compound; space group; system; measured; theory; remark; maximum zone-center phonon frequency (no LO-TO splitting) [cm⁻¹]
epsilon-CoSi; -; +1.5% uniaxial strain along [111]; unstrained CoSi (B20 cubic, P213): highest zone-centre phonon 423.4 cm⁻¹ (single crystal, 40 K, inelastic neutron scattering); PBEsol; without LO-TO splitting; 436
tetragonal Na2Bi2O2SSe; P4mm, tetragonal; +0.75% uniaxial strain along [001]; -; r²SCAN+D4; without LO-TO splitting; 453
trigonal BaLa2Se3; P-3m1, trigonal; +1.2% shear strain between [11-20] and [0001]; -; PBEsol; without LO-TO splitting; 186
orthorhombic V2Al; Cmcm, orthorhombic; at 3 GPa; -; r2SCAN; without LO-TO splitting; 403
tetragonal Hg3SeTe2; I-4m2, tetragonal; -2.25% uniaxial strain along [100]; -; Stillinger-Weber (force field); without LO-TO splitting; 205
rhombohedral SnGeBi2Te5; R3m, rhombohedral; -; -; r²SCAN+rVV10; without LO-TO splitting; 175
tetragonal Ba2CdWO6; I4/m, tetragonal; -; Ba2CdWO6 (Fm-3m): highest zone-centre phonon 845 cm⁻¹ (powder, Raman); r2SCAN; without LO-TO splitting; 831
tetragonal CuLu3Sb2Te2; P-4m2, tetragonal; -; -; PET-OMAD-S (machine-learned potential); without LO-TO splitting; 165
monoclinic Ba2InSn3; Cm, monoclinic; -; -; PBEsol; without LO-TO splitting; 134
monoclinic Ti5Al2; C2/m, monoclinic; at 3 GPa; -; PBEsol; without LO-TO splitting; 337
monoclinic Pb3SnS4; C2/m, monoclinic; -; -; optPBE-vdW; without LO-TO splitting; 226
orthorhombic VRh; Cmmm, orthorhombic; +4.5% biaxial strain in the (100) plane; -; SevenNet-0 (machine-learned potential); without LO-TO splitting; 278
epsilon-FeSi-type NiSi; -; -2% biaxial strain in the (001) plane; NiSi (Pnma): highest zone-centre phonon 398 cm⁻¹ (film, Raman scattering at room temperature); MACE-MPA-0 (machine-learned potential); without LO-TO splitting; 382
trigonal MgCd2Zn3Te6; P3m1, trigonal; -; -; PET-OMat-S (machine-learned potential); without LO-TO splitting; 264
orthorhombic ZnBiTe; Pmn21, orthorhombic; on the lattice of NiBiTe; -; r2SCAN; without LO-TO splitting; 222
MoNi2Al; P4/mmm; -; -; LDA; without LO-TO splitting; 351
rhombohedral CdZn4SeTe4; R3m, rhombohedral; +2.4% biaxial strain in the (10-10) plane; -; HSE06; without LO-TO splitting; 209
tetragonal AgRu7; P4/mmm, tetragonal; -; -; HSE06; without LO-TO splitting; 248
orthorhombic Cs2CdTe2; Ibam, orthorhombic; -; -; r2SCAN; without LO-TO splitting; 151
tetragonal Li6S2Se; I4/mmm, tetragonal; -; -; LDA; without LO-TO splitting; 509
ZrIrNiSi2; I-4m2; -; -; r2SCAN; without LO-TO splitting; 536
Mn2OSe; I-42d; -; -; PET-OMat-S (machine-learned potential); "not the ground state; without LO-TO splitting"; 412
tetragonal LiBa2NS; P4/mmm, tetragonal; -; -; LDA; without LO-TO splitting; 575
orthorhombic ordered CdS0.5Te0.5; Pmn21, orthorhombic; at 2 GPa; -; HSE06; without LO-TO splitting; 282
trigonal TiSnO; P3m1, trigonal; -; -; r²SCAN+rVV10; without LO-TO splitting; 489
tetragonal AlBSb2; P-4m2, tetragonal; -; -; HSE06; without LO-TO splitting; 552
tetragonal FeNi2HgN; P4/mmm, tetragonal; on the lattice of FeNi2ZnN; -; PBEsol; without LO-TO splitting; 664
tetragonal CuAlCl4; I-4, tetragonal; -; -; PBEsol; without LO-TO splitting; 469
orthorhombic Hf2MoTiN2; Amm2, orthorhombic; -; -; PET-MAD-S 1.6 (machine-learned potential); without LO-TO splitting; 625
orthorhombic Ag2HgSiO4; Pmn21, orthorhombic; -; -; r2SCAN; without LO-TO splitting; 883
tetragonal In4PAsSb2; P-4m2, tetragonal; -; -; SevenNet-l3i5 (machine-learned potential); without LO-TO splitting; 300
Cu2AuSn2; P3m1; at 3 GPa; -; r2SCAN; without LO-TO splitting; 199